First-principles data

Ag2HgOCl2 in Cmc21 by DFT-r2SCAN → volume 22.4 Å³/atom
Ru6SiP3 in P21/m by DFT-r2SCAN → volume 13.8 Å³/atom
K3CuF6 in P21/c by DFT-r2SCAN → volume 16.0 Å³/atom
Hf3AlO in Cmcm by DFT-r2SCAN → volume 16.5 Å³/atom
KH4Cl5 in I41/a by DFT-r2SCAN → volume 24.6 Å³/atom
Eu2As2O7 in P1 by DFT-r2SCAN → volume 14.1 Å³/atom
TiVSnC in P-3m1 by DFT-r2SCAN → volume 14.2 Å³/atom
Na6InCl8 in Fm-3m by DFT-r2SCAN → volume 23.9 Å³/atom
CuTcBr6 in C2/m by r2SCAN+U+rVV10 → volume 26.9 Å³/atom
LaCoCuGe2 in I-4m2 by DFT-r2SCAN → volume 17.9 Å³/atom
Rb2MgHf2Se6 in C2/m by r2SCAN+rVV10 → volume 28.7 Å³/atom
Na2HPO4 in P21/c by DFT-r2SCAN → volume 11.3 Å³/atom
Ca2Pd2Pt2P3 in I-4m2 by DFT-r2SCAN → volume 17.9 Å³/atom
V3MnRh4 in Pmc21 by DFT-r2SCAN → volume 13.6 Å³/atom
YPt2CuSi2 in P-3m1 by DFT-r2SCAN → volume 16.6 Å³/atom
Y6IrIn2 in Amm2 by DFT-r2SCAN → volume 28.1 Å³/atom
Cs2AgAmCl6 in Fm-3m by r2SCAN+rVV10 → volume 31.0 Å³/atom
(NH4)2CuF4·2H2O in C2/c by r2SCAN+rVV10 → volume 7.6 Å³/atom
Cs4PuBr6 in Cmce by r2SCAN+U → volume 43.9 Å³/atom
AgCuScF6 in C2/c by DFT-r2SCAN → volume 14.4 Å³/atom
SbAsF8 in P21/m by r2SCAN+rVV10 → volume 14.8 Å³/atom; vs lab value: volume = 15.48 Å³/atom (diffraction)
Zr4AsP3 in R-3m by DFT-r2SCAN → volume 19.0 Å³/atom
AlB2-type MnB2 in P6/mmm by DFT-r2SCAN → volume 7.9 Å³/atom; vs lab value: volume = 7.93 Å³/atom (diffraction)
La3Pd7Cu2 in R-3m by DFT-r2SCAN → volume 18.6 Å³/atom
Sm2Pd2In in P4/mbm by DFT-r2SCAN → volume 22.9 Å³/atom
BaPa2S6 in P-31m by r2SCAN+rVV10 → volume 30.1 Å³/atom
Cs2TlTcCl6 in Fm-3m by r2SCAN+rVV10 → volume 30.9 Å³/atom
CoPO4 in Pna21 by r2SCAN+U → volume 16.2 Å³/atom
RbK(NH2)2 in Pm by r2SCAN+rVV10 → volume 13.7 Å³/atom
GdTa6Cl18 in R-3 by r2SCAN+rVV10 → volume 25.0 Å³/atom
LiPmSe2 in R-3m by DFT-r2SCAN → volume 24.6 Å³/atom
Ga2TeSeS in Cc by r2SCAN+rVV10 → volume 26.3 Å³/atom